When Tl2TeCl4Br2 [I4/mmm, no. 139] is calculated with PET-OMAD-S (machine-learned potential), the formation energy from the elements is -0.8 eV/atom.
We ran GFN1-xTB (tight binding) on Ir7Sn [Fm-3m, no. 225] (+0.8% uniaxial strain along [110]) and found that its volume per atom is 15 Å³ per atom.
When Ni7Si [Fm-3m, no. 225] (+2.4% uniaxial strain along [111]) is calculated with DFT (PBEsol), the total magnetic moment per atom is 0.3 Bohr magnetons per atom.
When ScAl3S4F4 [P3m1, no. 156] is calculated with rVV10, the lowest ω_opt(Γ) (< 0 if imaginary) is 65.73 cm⁻¹.
We ran r2SCAN meta-GGA on PtS [P4_2/mmc, no. 131] (-1.5% biaxial strain in the (001) plane) and found that its lowest ω_opt(Γ) (< 0 if imaginary) is 108.3 cm⁻¹.
We ran PBEsol+D3(BJ) on CsNa2SbSe4 [I-42m] (+1.6% uniaxial strain along [100], other dimensions held) and found that its electron band mass is 0.37 m_e.
Measurements on PbTe (phase not stated) find a band gap of 0.3 eV (thermal gap from high-temperature conductivity, approximate, intrinsic conductivity slope). We ran HSE06 hybrid DFT on PbTe [I4/mmm, no. 139] and found that its calculated bandgap energy is 0.4 eV.
We ran HSE06 hybrid DFT on Ge3SnSe2Te2 [P4mm, no. 99] (-0.8% uniaxial strain along [110]) and found that its volume per atom is 26 Å³ per atom.
When CaRuO4 [I4_1/amd, no. 141] (-2% biaxial strain in the (001) plane) is calculated with r2SCAN meta-GGA, the total magnetic moment per atom is 0.0 Bohr magnetons per atom.
When naquite (FeSi) (at 4 GPa) is calculated with PET-OMat-S (machine-learned potential), the volume per atom is 11 Å³ per atom.
When HgCd3S3Te [R3m] is calculated with PET-OMat-S (machine-learned potential), the volume per atom is 29 Å³ per atom.
We ran CAM-B3LYP on orthorhombic CaZrO3 (-1.6% uniaxial strain along [010]) and found that its calculated bandgap energy is 8.8 eV.
When CuBSeS [P-4, no. 81] is calculated with M06, the calculated direct band gap is 3.463 eV.
We ran r2SCAN meta-GGA on Sr4Ca2SnGeSe8 [C2/m, no. 12] and found that its volume per atom is 28 Å³ per atom.
As measured, Pb2P2O7 (P-1) has a volume of 13.86 Å³/atom (diffraction). We ran MACE-MPA-0 (machine-learned potential) on Pb2P2O7 [C2/m, no. 12] and found that its volume per atom is 16 Å³ per atom.
We ran HSE06 hybrid DFT on CaCdNb4O12 [C2/m, no. 12] (-1.5% uniaxial strain along [010]) and found that its calculated direct band gap is 4.898 eV, its strain energy Es is 1.806 meV atom⁻¹ and its σ_uniaxial (tensile > 0) is -2.833 GPa.